Simulation summary

[PET-OMAD-S (machine-learned potential)] CuSbS2 (R-3m): average volume per atom = 18 A^3/atom [lab value: CuSbS2 (Pnma): volume 20.70 Å³/atom (diffraction)]
[DFT-PBE] Ba3HfZr2O9 (Pmm2), on the lattice of Ba3HfTi2O9: CBM effective mass = 0.49 m0
[DFT (LDA)] ZrSiC2 (P6_3mc) (remark: doubtful: it includes the strain energy of another functional's geometry): ΔE_f = 0.0 eV per atom
[SevenNet-l3i5 (machine-learned potential)] anti-NiAs-type NbN, starting from the NiAs-type structure: relative total energy (P63/mmc phase taken as zero) = 122.1 meV/atom
[rev-vdW-DF2] PbSnS2 (C2/m): average volume per atom = 25 A^3/atom
[DFT-PBE] Pd3Li (Pm-3m) (remark: without LO-TO splitting): highest phonon wavenumber at q = 0 (without LO–TO splitting) = 340 1/cm
[DFT-PBEsol] NiZnS2 (C2/m): ΔE_f = -0.4 eV per atom
[DFT-r2SCAN] Li2SrTa2O7 (I4/mmm): average volume per atom = 12 A^3/atom [lab value: volume 11.83 Å³/atom (diffraction)]
[DFT-PBE] ordered Mg2Si0.5Ge0.5 (R-3m), (0001) in-plane biaxial strain of +0.8% (remark: without LO-TO splitting): highest phonon wavenumber at q = 0 (without LO–TO splitting) = 279 1/cm
[GW (G0W0 from PBE)] YScInN3 (P3m1), +4.5% shear, axes [11-20] and [1-100]: calculated E_gap = 1.8 eV
[DFT-PBEsol] ordered Mg0.25Zn0.75O (P3m1), (0001) in-plane biaxial strain of -3.6%: a = 3.134 Å, c = 10.73 Å, crystal density = 5.173 g/cm³, mean nearest-neighbour distance = 1.949 Å, minimum first-shell distance around Mg = 1.932 Å, maximum first-shell Mg–neighbour separation r_max = 1.961 Å
[MACE-MPA-0+D3(BJ) (machine-learned potential)] La5AlO9 (P3m1) (remark: without LO-TO splitting): highest phonon wavenumber at q = 0 (without LO–TO splitting) = 661 1/cm